Computed values

GGA-PBE run on Zr4CN3 (Cmmm, orthorhombic), -0.75% biaxial strain in the (001) plane finished: a = 6.496 angstrom, b = 9.179 angstrom, lattice parameter c = 3.288 angstrom, density = 7.097 g/cm3, average nearest-neighbor distance ⟨d_NN⟩ = 2.291 angstrom, minimum distance from N to its nearest neighbors = 2.295 angstrom
WC run on Tl2ClBr (R-3m, rhombohedral) (remark: without LO-TO splitting) finished: maximum zone-center phonon frequency (no LO-TO splitting) = 132 1/cm
r²SCAN run on Li4Fe5Sb3O16 (P1) finished: largest single-site spin moment (m_max) = 4.090 μ_B
r²SCAN run on GeSnO4 (F-43m, cubic) finished: Poisson's ratio (Hill) = 0.405, speed of sound (longitudinal, polycrystalline) = 6.773 km/s, polycrystalline transverse sound velocity = 2.707 km/s, Debye temperature (elastic) = 313.5 K
SevenNet-0 (machine-learned potential) run on LuSiGeTaO8 (I-4m2, tetragonal) finished: bulk modulus K = 192 GPa
GGA-PBEsol run on wurtzite ZnO, at 2 GPa finished: frequency of the lowest Γ-point optical mode (negative values denote imaginary frequencies) = 92.46 1/cm
PET-OMat-S (machine-learned potential) run on FePt3 (P4/mmm, tetragonal), -0.8% uniaxial strain along [100] finished: volume per atom = 14.9 Å³ per atom [experiment: unstrained FePt3 (Pm-3m): volume 14.42 Å³/atom (diffraction)]
rev-vdW-DF2 run on TlI-type SnS, -2.4% uniaxial strain along [001] finished: a = 4.133 angstrom, b = 11.55 angstrom, lattice parameter c = 4.003 angstrom, density = 5.242 g/cm3, average nearest-neighbor distance ⟨d_NN⟩ = 2.608 angstrom, minimum distance from S to its nearest neighbors = 2.608 angstrom [experiment: unstrained SnS (Pnma): density 5.08 g/cm³ (288 to 298 K)]
rev-vdW-DF2 run on Ge2SeTe, nanosheet finished: a = 4.089 angstrom, b = 4.287 angstrom, average nearest-neighbor distance ⟨d_NN⟩ = 2.653 angstrom, geometric thickness (center to center of the outermost atoms) = 8.766 angstrom
PET-OMat-S (machine-learned potential) run on InBNP (P3m1, trigonal), at 4 GPa (remark: without LO-TO splitting) finished: maximum zone-center phonon frequency (no LO-TO splitting) = 947 1/cm
WC run on Sn2GePb (Pmm2, orthorhombic) finished: electronic density of states near the Fermi level (within about 0.2 eV) = 0.151 states/eV per atom, mean Fermi velocity ⟨v_F⟩ = 6.110 10⁵ m/s
r²SCAN run on MoVTaSi6 (P2, monoclinic) finished: electronic density of states near the Fermi level (within about 0.2 eV) = 0.370 states/eV per atom
GGA-PBE run on PbZnSe2, sheet, +1.5% biaxial strain in its plane (remark: doubtful) finished: ionisation energy = 6.05 eV
PET-OMat-S (machine-learned potential) run on Mo3Ta2CN4 (P3m1, trigonal) finished: frequency of the lowest Γ-point optical mode (negative values denote imaginary frequencies) = 73.77 1/cm
GGA-PBEsol run on Hg2Th (P6_3/mmc, hexagonal), -1.2% biaxial strain in the (10-10) plane finished: volume per atom = 24.6 Å³ per atom [experiment: unstrained Hg2Th (P63/mmc): volume 24.96 Å³/atom (diffraction)]
SevenNet-l3i5+D3(BJ) (machine-learned potential) run on rutile HfO2 (P42/mnm) finished: G_H = 96.68 GPa, Young's modulus (Voigt–Reuss–Hill average) = 253.2 GPa, total-energy difference E − E_Pca21 = 20.76 meV/atom, Poisson's ratio (Hill) = 0.309 [experiment: HfO2 (P21/c): shear modulus 109.2 GPa (powder, sonic resonance at room temperature); HfO2 (monoclinic, P21/c): Young's modulus 240 GPa (298 K); HfO2 (phase not stated): Poisson's ratio 0.25 (bulk value)]
GGA-PBEsol run on Al3P2As (Imm2, orthorhombic) (remark: doubtful) finished: electron band mass = 0.31 m0
MACE-MPA-0 (machine-learned potential) run on CoPtPd2Si4 (Pm), -2% uniaxial strain along [010] finished: energy relative to the unstrained structure = 1.519 meV/atom, uniaxial tensile stress (negative in compression) = -1.720 GPa
r²SCAN+D3(BJ) run on Li2S (P42/mnm) finished: average nearest-neighbor distance ⟨d_NN⟩ = 2.330 angstrom, average Li-site bond length (first coordination sphere) = 2.330 angstrom
PET-OMAD-S (machine-learned potential) run on GaIn2BN4 (P3m1) finished: volume per atom = 12.0 Å³ per atom
GGA-PBE run on SnPbTe2 (Pmma, orthorhombic), -1% biaxial strain in the (001) plane (remark: doubtful) finished: electronic density of states near the Fermi level (within about 0.2 eV) = 0.094 states/eV per atom
PET-OMAD-S (machine-learned potential) run on RhNiMo6 (Pm-3, cubic), +1% biaxial strain in the (110) plane finished: volume per atom = 14.7 Å³ per atom
WC run on SnMgN2 (P3m1, trigonal), -2% biaxial strain in the (0001) plane finished: energy relative to the unstrained structure = 9.247 meV/atom, half-trace of the in-plane stress tensor (compression negative) = -5.282 GPa
PET-OMat-S (machine-learned potential) run on ZnS (P4_2/mnm, tetragonal) finished: C44 = 24.97 GPa, Poisson's ratio (Hill) = 0.309 [experiment: ZnS (phase not stated): Poisson's ratio 0.29]
TPSS run on TaNbN2 (Pmm2), +2.4% biaxial strain in the (100) plane finished: electronic density of states near the Fermi level (within about 0.4 eV) = 0.094 states/eV per atom
GGA-PBEsol run on Ag2TaNbO6 (R3), +1.5% biaxial strain in the (0001) plane finished: a = 5.561 angstrom, lattice parameter c = 13.60 angstrom, density = 8.007 g/cm3, average nearest-neighbor distance ⟨d_NN⟩ = 2.020 angstrom, minimum distance from Ag to its nearest neighbors = 2.408 angstrom, maximum first-shell bond length around silver = 2.418 angstrom
PBE+D4 run on ZnHgTe2 (P-4m2, tetragonal), -0.75% uniaxial strain along [110] (remark: without LO-TO splitting) finished: maximum zone-center phonon frequency (no LO-TO splitting) = 145 1/cm
GGA-PBE run on tetragonal perovskite TiPbO3 finished: calculated lowest direct band-gap energy E_dir = 2.145 eV
PBE0@PBE run on SnNb2O6 (P-3m1, trigonal), at 6 GPa finished: calculated E_g = 2.57 eV [experiment: SnNb2O6 (C2/c) at ambient pressure: optical gap 2.33 eV (roughly, with about 2.45 eV in most powders from a flux, at an unstated temperature, by diffuse reflectance)]
PBE+D3(BJ) run on CdSnO2 (P4mm, tetragonal) finished: volume per atom = 17.0 Å³ per atom
DFT-LDA run on BP (Fmm2, orthorhombic) finished: frequency of the lowest Γ-point optical mode (negative values denote imaginary frequencies) = 280.8 1/cm
HSEsol run on ZnCd2Te3 (Cm, monoclinic), Cm order (remark: doubtful: it includes the strain energy of another functional's geometry) finished: relative energy E_rel (reference: Imm2 ordering) = 4.127 meV/atom